First-principles data

r2SCAN+rVV10 predicts that a (001) slab of Ba2I5Li (space group I4/mcm, #140) has a surface energy of 0.21 J/m².

DFT (r2SCAN) gives N5O9P5Pb3Zn (space group P1, #1) a volume of 12.4 Å³ per atom.

hybrid DFT (HSE06) predicts that NOTa (space group P213, #198) has a calculated least direct gap of 3.65 eV. Measurements on NOTa (C2/m) find a smallest direct gap of 2.59 eV (powder, optical).

r2SCAN+rVV10 predicts that a (100) slab of BiPa3 (space group I4/mmm, #139) has a work function of 3.58 eV.

DFT (r2SCAN) gives CsH2O4V (space group Fdd2, #43) a volume of 16.4 Å³ per atom.

rev-vdW-DF2 predicts that Br2NY2 (space group R-3m, #166) has a volume of 22.2 Å³ per atom.

DFT (r2SCAN) gives MoAl3 (space group Immm) a formation energy of -0.31 eV per atom.

Our DFT code (r2SCAN, Freysoldt) predicts that threefold vacancy beside Sr in polar HfO2 at Δμ(O) = −2 eV has a depth of the first electron of 1.47 eV, a relaxation energy of the first electron of 1.03 eV, a correlation energy U of 0.654 eV and a binding energy of 2.52 eV.

DFT (r2SCAN) predicts that C15 LaRu2 has a density of 10.01 g/cm³, an energy above competing phases of 61 meV/atom, a cohesive energy of 5.61 eV/atom and a states at Fermi level of 0.95 per eV per atom.

hybrid DFT (HSE06) predicts that Cs2O3Sn2 (space group I213, #199) has a calculated band gap of 2.14 eV.

r2SCAN+rVV10 predicts that AlCuSSe (space group I212121, #24) has a volume of 19.7 Å³ per atom.

DFT (r2SCAN) gives Rh2In2Sn (space group Immm) a formation energy of -0.44 eV per atom.

r2SCAN+rVV10, with faces that PET-OMat relaxed and DFT didn't predicts that beta-LiPb (face: (1 0 0)) has a formation energy of a 5 nm particle, from slabs that a learned potential alone relaxed of -0.238 eV per atom.

DFT (r2SCAN) gives pyrochlore O7Sn2Tm2 (remark: 4f moments left out) a net magnetic moment of 0.00 μB per atom.

DFT (r2SCAN) gives B6S4Sc (space group R-3, #148) a formation energy of -0.65 eV per atom.

VASP (PBEsol with hybrid band edges) gives B-doped Si (10^19.23 cm⁻³) grown at 900 °C a log10 of the holes per cm³ of 19.23, an acceptor level of 0.0274 eV, a log10 of the solubility per cm³ of 19.36 and a supersaturation of -0.0562 eV.

DFT (r2SCAN) predicts that Li2Nb2O7Sr (space group Cmc21, #36) has a net magnetic moment of 0.00 μB per atom.

HSE06+D3 gives Cl2Pb (space group P4/nmm, #129) a volume of 25.4 Å³ per atom. As measured, Cl2Pb (Pnma) has a volume of 25.91 Å³/atom (diffraction).

DFT (r2SCAN) gives B2ErIr3 (space group P6/mmm, #191) a density of 16.00 g/cm³, an energy above competing phases of 4 meV/atom and a states at Fermi level of 0.30 per eV per atom. Experimentally, B2ErIr3 (C2/m) has a density of 16.16 g/cm³ (calculated from unit cell, X-ray diffraction).

Our DFT code (PBEsol) predicts that InP: the InP(110) surface with 2 O, 1 Si and 2 H added, structure 519f0a has an energy from the start of 0.98 eV.

r2SCAN+rVV10 gives PtRa2 (space group Fm-3m, #225) a net magnetic moment of 0.00 μB per atom.

r2SCAN+rVV10 gives BaPbOI2 (space group C2/m) a formation energy of -1.76 eV per atom.

optB86b-vdW predicts that Se4TeZr (space group Cmc21, #36) has an exfoliation energy of 19.1 meV/Å².

DFT (r2SCAN) predicts that rutile F2Mg (space group P42/mnm, #136) has a mean surface energy of the equilibrium shape of 0.85 J/m², a share of the equilibrium shape on its main form of face of 46 %, a flatness of the equilibrium shape of 1, an elongation of the equilibrium shape of 1.1, a sphericity of the equilibrium shape of 0.92 and a formation energy of a 5 nm particle of -3.760 eV per atom.